Simulation summary

When rock-salt SrO [Fm$\bar{3}$m, #225] is calculated with PBE (remark: without LO-TO splitting), the highest phonon wavenumber at q = 0 (without LO–TO splitting) is 208 cm-1. Experimentally, it has a highest zone-centre phonon of 227 cm⁻¹ (infrared dielectric response). We ran SCAN on CsPbCl$_2$Br perovskite [P4/mmm, #123] (uniaxially strained by -3% along [100]) and found that its hole eff. mass (directional harmonic avg.) is 0.166 m_e. When BaAl$_2$TiO$_6$ [P4/mmm, #123] is calculated with PBEsol, the hole eff. mass (directional harmonic avg.) is 1.734 m_e. When ZrAs [F-43m] is calculated with WC, the heat of formation is -0.41 eV/atom. We ran PBE on Rb$_2$PtS$_2$ [Immm, #71] and found that its static dielectric constant κ is 9.6. When Sb3Se2 [P-421m] is calculated with PET-MAD-S 1.6 (machine-learned potential), the heat of formation is 0.07 eV/atom. When Ta$_3$Mo$_2$ [Fmmm, #69] is calculated with SevenNet-l3i5 (machine-learned potential), the bulk modulus is 213 GPa. When Mg$_2$Co$_3$Pd$_3$C$_2$ [P$\bar{4}$m2, #115] is calculated with r2SCAN (remark: doubtful: a missing or small moment may come from starting with too little spin, or none), the volumetric mass density is 7.672 g/cc, the average nearest-neighbor distance is 2.106 Å, the unit-cell parameter a is 3.942 Å, the cell length c is 7.921 Å and the mean distance d$_{avg}$ of the 2 nearest atoms from the Pd site is 2.010 Å. When LaAgSTe [P2$_1$/c, #14] is calculated with PBEsol+D3(BJ), the calculated E$_{gap}$ is 0.57 eV. When Ge$_2$SbGaTe$_5$ [P3m1, #156] is calculated with PBE, the mean density of states in a window of roughly ±0.2 eV centred on E$_F$ is 0.286 states/eV per atom. When Ba$_2$ZrSnSe$_6$ [P4/mmm, #123] is calculated with PBE, the mean density of states in a window of roughly ±0.2 eV centred on E$_F$ is 0.405 states/eV per atom. When GaTaO$_4$ [P3$_1$21, #152] is calculated with LDA (remark: doubtful), the hole eff. mass (directional harmonic avg.) is 5.049 m_e. We ran PBEsol on In$_6$P$_5$As [Cm, #8] (uniaxially strained by -1% along [001]) and found that its distance from arsenic to the furthest atom in its first coordination sphere is 2.611 Å and its mean ε$_{trans}$ is 0.286 %. We ran r2SCAN+D4 on In$_2$Ga$_2$Sb$_3$P [R3m, #160] (uniaxially strained by +4.5% along [11$\bar{2}$0]) and found that its applied uniaxial stress (σ > 0 for tension) is 2.885 GPa. When Ti$_2$N$_2$O [Cmc2$_1$, #36] (biaxially strained by -0.75% in the (010) plane) is calculated with PBEsol, the E(ε) − E(0) is 0.777 meV per atom and the direction-averaged in-plane stress σ$_{ip}$ (positive for tension) is -1.000 GPa. We ran PBE on H$_4$CuO$_2$Cl$_2$ [C2/m, #12] (remark: not the ground state) and found that its maximum spin magnetic moment on a single atom is 0.665 μB. When SrGd$_2$O$_4$ [Pnma, #62] is calculated with PBE+U, the total magnetic moment per atom is 0.00 Bohr magnetons per atom. When Hf$_2$ZrTiSi$_4$ [Pmm2, #25] is calculated with PBEsol, the mean density of states in a window of roughly ±0.2 eV centred on E$_F$ is 0.424 states/eV per atom. We ran LDA on α-Si$_3$N$_4$ (biaxially strained by +2% in the (0001) plane) and found that its mean atomic volume is 10.7 Å³ per atom. As measured, unstrained Si3N4 (P31c) has a volume of 10.49 Å³/atom (diffraction). When W$_3$MoS$_2$Te$_6$ [Pm, #6] (uniaxially strained by -3.6% along [100]) is calculated with LDA, the calculated E$_{gap}$ is 0.00 eV. When hcp Zn [P63/mmc] (-2% uniaxial strain along [0001]) is calculated with PBEsol, the lowest ω$_{opt}$(Γ) (< 0 if imaginary) is 80.03 cm-1. We ran revPBE on SnOS [P213] (remark: doubtful: the gap is so narrow that the bands may be inverted) and found that its effective mass of electrons is 0.08 m_e. We ran r2SCAN on SiGe [P$\bar{6}$m2, #187] (biaxially strained by +1.6% in the (0001) plane) and found that its ε$_{zz}$ (z normal to the (0001) plane) is -0.387 %. We ran PBE on C15 RbBi$_2$ (lattice parameters set to CsBi$_2$ values) (remark: doubtful) and found that its mean density of states in a window of roughly ±0.2 eV centred on E$_F$ is 0.679 states/eV per atom.